Simulation summary

* CoAgCsF5 (C2/c), transition: Néel: r2SCAN fit to orders, Monte Carlo T_N (fit to magnetic configurations) 57 K
* Co2AgSeCl3 (P2221), transition: Néel: r2SCAN fit to orders, Monte Carlo T_N (fit to magnetic configurations) 114 K
* Cr2O5P (C2/c), transition: Néel: r2SCAN+U fit to orders, Monte Carlo T_N (fit to magnetic configurations) 143 K
* NiKF4 (Cmcm), transition: Néel: r2SCAN+U fit to orders, Monte Carlo T_N (fit to magnetic configurations) 99 K
* MnCN2 (R-3m), transition: Néel: r2SCAN fit to orders, Monte Carlo T_N (fit to magnetic configurations) 94 K
* TcMnO3 (Pnma): r2SCAN+U fit to orders, Monte Carlo T_N (fit to magnetic configurations) 321 K
* CoCrO5As (C2/c), transition: Néel: r2SCAN+U fit to orders, Monte Carlo T_N (fit to magnetic configurations) 38 K
* VCaHO2 (I4/mcm), transition: Néel: r2SCAN fit to orders, Monte Carlo T_N (fit to magnetic configurations) 499 K
* RbMnFeCl6 (Pmmm): r2SCAN+U+rVV10 fit to orders, Monte Carlo T_N (fit to magnetic configurations) 429 K
* VF3 (Imma): r2SCAN+U+rVV10 fit to orders, Monte Carlo T_N (fit to magnetic configurations) 87 K
* CrMnRbS2 (Cmme), transition: Néel: r2SCAN fit to orders, Monte Carlo T_N (fit to magnetic configurations) 647 K
* CrVBr4 (C2/c), transition: Néel: r2SCAN+U+rVV10 fit to orders, Monte Carlo T_N (fit to magnetic configurations) 45 K
* FeRb3F5 (P4/mmm), transition: Néel: r2SCAN+U fit to orders, Monte Carlo T_N (fit to magnetic configurations) 43 K
* CrF3 (R-3c), transition: Néel: r2SCAN+U fit to orders, Monte Carlo T_N (fit to magnetic configurations) 24 K [expt.: Néel temperature = 69.8 K (VF3 type, canted antiferromagnet)]
* NaLa3Fe2O9 (P3c1), transition: Néel: r2SCAN+U fit to orders, Monte Carlo T_N (fit to magnetic configurations) 201 K
* CsCoO2 (C2/c), transition: Néel: r2SCAN+U fit to orders, Monte Carlo T_N (fit to magnetic configurations) 709 K [expt.: CsCoO2 (Cmce): Néel temperature = 423.7 K (by muon-spin relaxation)]
* RuAlO4 (I41md), transition: Néel: r2SCAN fit to orders, Monte Carlo T_N (fit to magnetic configurations) 192 K
* MnSiN2 (P41212), transition: Néel: r2SCAN fit to orders, Monte Carlo T_N (fit to magnetic configurations) 397 K [expt.: MnSiN2 (Pna21): Néel temperature = 490 K]
* FeSbO4 (Pnc2), transition: Néel: r2SCAN+U fit to orders, Monte Carlo T_N (fit to magnetic configurations) 174 K
* NiFeOF3 (Pmn21), transition: Néel: r2SCAN+U fit to orders, Monte Carlo T_N (fit to magnetic configurations) 186 K
* VRuO2F6 (P21), transition: Néel: r2SCAN+U fit to orders, Monte Carlo T_N (fit to magnetic configurations) 116 K
* MnCsCl4 (P4/mbm): r2SCAN+U fit to orders, Monte Carlo T_N (fit to magnetic configurations) 216 K
* VO2H (Pc), transition: Néel: r2SCAN+U fit to orders, Monte Carlo T_N (fit to magnetic configurations) 141 K
* FeRb2O3 (Cmcm), transition: Néel: r2SCAN+U fit to orders, Monte Carlo T_N (fit to magnetic configurations) 50 K
* MnMg2As2 (Ibam), transition: Néel: r2SCAN fit to orders, Monte Carlo T_N (fit to magnetic configurations) 514 K
* Cr2NCl3 (P21/m): r2SCAN+U fit to orders, Monte Carlo T_N (fit to magnetic configurations) 103 K
* CrFeF6 (P21/c): r2SCAN+U fit to orders, Monte Carlo T_N (fit to magnetic configurations) 187 K
* TlFeCl3 (Cmmm): r2SCAN+U+rVV10 fit to orders, Monte Carlo T_N (fit to magnetic configurations) 174 K
* rutile MnF2 (P42/mnm): r2SCAN+U fit to orders, Monte Carlo T_N (fit to magnetic configurations) 58 K [expt.: Néel temperature = 67 K (rutile)]
* PdMnRb2F6 (P4/mmm): r2SCAN+U fit to orders, Monte Carlo T_N (fit to magnetic configurations) 492 K
* Mn4CsAs3 (P4/mmm), transition: Néel: r2SCAN+rVV10 fit to orders, Monte Carlo T_N (fit to magnetic configurations) 447 K
* RuLi2O4 (Pc), transition: Néel: r2SCAN fit to orders, Monte Carlo T_N (fit to magnetic configurations) 16 K